Calculations on MoW3S5Se3 [P3m1] (ε_[11-20] = -0.8%, uniaxial) with HSE06+D3(BJ) yield a theoretical minimum direct band gap of 1.782 eV, a strain energy of 0.904 meV atom⁻¹ and an applied uniaxial stress (σ > 0 for tension) of -2.095 GPa. With DFT-PBEsol, we obtain for MgSbO3 [R-3] a theoretical minimum direct band gap of 2.054 eV. Calculations on In2ScGaN4 [Cm] ((100)-plane biaxial strain: -1%) with DFT (r2SCAN) yield a theoretical minimum direct band gap of 2.106 eV. With DFT (r2SCAN), we obtain for La4Se3S3 [Pmc2_1] a theoretical minimum direct band gap of 1.210 eV. With B1WC, we obtain for Hf2PbCaO6 [Imm2] ((100)-plane biaxial strain: +1%) a theoretical minimum direct band gap of 4.553 eV. With optPBE-vdW, we obtain for TaMnIrAl [F-43m] (-0.75% uniaxial strain along [111]) (remark: doubtful: the gap is so narrow that the bands may be crossed or inverted) a theoretical minimum direct band gap of 0.441 eV. Calculations on CuFr5O2Po [P4/mmm] (ε_[110] = +0.5%, uniaxial) with LC-ωPBE yield a theoretical minimum direct band gap of 6.050 eV. With hybrid DFT (HSE06), we obtain for Au2Tl2Se3S [Amm2] (remark: doubtful) a theoretical minimum direct band gap of 1.311 eV. Calculations on Ba3P2O2Se6 [P-3m1] (lattice fixed to that of Ba3P2O2S6) with HSE03 yield a theoretical minimum direct band gap of 1.424 eV. With HSE06+D3, we obtain for Hg2Br3I [Cm] (under 2 GPa) a theoretical minimum direct band gap of 2.549 eV. Calculations on MgCdZn4O6 [P3m1] with DFT (r2SCAN) yield a theoretical minimum direct band gap of 0.749 eV. Measurements on unstrained InSbSe3 (Pnma) find a band gap of 0.92 eV (optical measurement). With mTASK, we obtain for InSbSe3 [Cmc2_1] (ε_[100] = +1.5%, uniaxial) a theoretical minimum direct band gap of 1.383 eV. Calculations on Ti2N2O [C2/m] with hybrid DFT (HSE06) yield a theoretical minimum direct band gap of 1.745 eV. With hybrid DFT (HSE06), we obtain for SnRb2Cl2Br4 [C2/m] a theoretical minimum direct band gap of 2.732 eV. Calculations on CdZn5MgS7 [Cm] with GW (G₀W₀@r2SCAN) yield a theoretical minimum direct band gap of 3.355 eV. Calculations on Cd2MgSeTe2 [Cm] with GW (G₀W₀@r2SCAN) yield a theoretical minimum direct band gap of 2.202 eV. Calculations on GeSeH2 [Cm] with rev-vdW-DF2 yield a theoretical minimum direct band gap of 2.455 eV. Calculations on ZnPbRb2F6 [Fm-3m] with DD-r2SCANH yield a theoretical minimum direct band gap of 8.557 eV. Calculations on In3Ru [P4_2/mnm] ((110) plane strained biaxially by +2.4%, remaining dimensions unchanged) with DFT (LDA) yield a theoretical minimum direct band gap of 0.447 eV. With B3LYP, we obtain for HgV2O6 [Amm2] a theoretical minimum direct band gap of 3.097 eV. Calculations on Pb3SnSTe3 [R3m] (+2% uniaxial strain along [0001], other dimensions held) with HLE17 yield a theoretical minimum direct band gap of 1.291 eV. Calculations on BiTeF [P3m1] with HSE06+D3 yield a theoretical minimum direct band gap of 1.819 eV. Calculations on Ag2Ba2SeTeF2 [P4mm] ((100)-plane biaxial strain: +3%) with DD-RSH-CAM yield a theoretical minimum direct band gap of 2.544 eV. Calculations on Sn2TiSr2BaO9 [P3m1] with DFT (LDA) yield a theoretical minimum direct band gap of 3.122 eV.